compound	symmetry	system	method	remark	result	experimental value
GeSi3C3Sn	#156	-	PBEsol+SOC	-	DOS within ~0.4 eV of E_F 0.130 states/eV per atom	-
calcium silicofluoride (CaSiF6)	#148	-	DFT-HSE06	doubtful: it relaxed to a cell whose proportions differ from the given one's by over 8%	theoretical band-gap energy 9.78 eV	-
Mg12Ag2AlGa	#65	+1% biaxial strain in the (001) plane	mBEEF	-	DOS within ~0.4 eV of E_F 0.370 states/eV per atom	-
Cd2Zn2S3Te	#160	-	DFT-HSE06	-	theoretical band-gap energy 0.53 eV	-
Zn4N	Pm-3m	-	PET-OMAD-S (machine-learned potential)	-	mean atomic volume 13.7 Å³ per atom	-
COTe	#160	at 0.5 GPa	optB88-vdW	-	CBM effective mass 0.94 m_0	-
NbMo3Se6Te2	#156	at 6 GPa	r²SCAN+D3(BJ)	-	mean atomic volume 20.0 Å³ per atom	-
TiGe3	#63	-	DFT-PBEsol	-	enthalpy of formation -0.31 eV atom⁻¹	-
Hf4GaSe8	#216	on the lattice of Hf4GaS8	DFT (LDA)	-	theoretical band-gap energy 0.00 eV	-
Ti3Cu2In3	#189	+0.8% biaxial strain in the (0001) plane	rVV10	-	DOS within ~0.2 eV of E_F 0.896 states/eV per atom; electron spin polarization in an energy window around E_F -11.11 %; maximum spin magnetic moment on a single atom 0.079 μ_B; energy relative to the unstrained structure 1.086 meV per atom; mean in-plane stress σ_∥ (positive = tensile) 1.185 GPa	-
Tl2O6BrCl	#160	-	DFT-PBEsol	-	enthalpy of formation -0.32 eV atom⁻¹	-
CuZnGaSe3	#8	Cm order with 57% unlike pairs	B3LYP	-	theoretical band-gap energy 0.67 eV	-
CdBeSeTe	#160	-	DFT-HSE06	-	mean atomic volume 25.6 Å³ per atom	-
Ca5Pb4Al	P4/mmm	at 0.5 GPa	DFT-r2SCAN	-	mean atomic volume 28.5 Å³ per atom	-
GeIBr2	#12	at 3 GPa	GW (G0W0 from r²SCAN)	-	theoretical band-gap energy 3.98 eV	-
D019 WCo3	#194	-0.8% biaxial strain in the (10-10) plane	DFT-PBEsol	-	mean atomic volume 11.0 Å³ per atom	unstrained WCo3 (P63/mmc): volume 11.69 Å³/atom (diffraction)
VPt2Se3Te3	P31m	-	r²SCAN+D3(BJ)	-	D_calc 8.434 g cm⁻³; mean nearest-neighbour (NN) spacing 2.561 Å; unit cell dimension a 6.619 Å; unit cell dimension c 5.505 Å; avg. NN distance at the V site (3 neighbors) 2.482 Å	-
SiI3	R-3	-	r²SCAN+D3(BJ)	doubtful: two programs disagree under rev-vdW-DF2	mean atomic volume 41.8 Å³ per atom	volume 40.90 Å³/atom (173 K, diffraction)
zirconium titanate (ZrTiO4)	#47	-2.4% uniaxial strain along [010]	rSCAN	doubtful	CBM effective mass 0.95 m_0	-
In6GaP7	R3	-	DFT-PBEsol	-	CBM effective mass 0.05 m_0	-
Hg9Li	#47	-	WC	-	DOS within ~0.2 eV of E_F 0.261 states/eV per atom	-
CrCo5	#65	-	DFT-PBEsol	doubtful	mean atomic volume 10.3 Å³ per atom	-
AgAl	#221	-	DFT-r2SCAN	-	DOS within ~0.2 eV of E_F 0.410 states/eV per atom; ⟨v_F⟩ 8.039 10⁵ m/s	-
Au2CuSn	#123	-	r²SCAN+rVV10	-	DOS within ~0.2 eV of E_F 0.290 states/eV per atom; ⟨v_F⟩ 11.01 10⁵ m/s	-